Simulation summary

Calculations on FeAl in Pm-3m with BEEF-vdW yield a mean atomic volume of 11.9 Å^3/atom. Measurements on it find a volume of 12.32 Å³/atom (diffraction).

Calculations on LaRhP in I41md (uniaxially strained by -0.8% along [110]) with HISS+SOC yield a calculated band gap E_g of 0.00 eV. In experiments on unstrained LaRhP (I41md), the band gap is 0 eV (a metal, no gap).

With r2SCAN+D3(BJ), we obtain for HfZrSe2Te2 in P-3m1 (+1% equibiaxial strain in (0001)) a mean atomic volume of 28.3 Å^3/atom.

With DFT-HSE06, we obtain for HgInPS in R3m a formation energy from the elements of -0.33 eV/atom.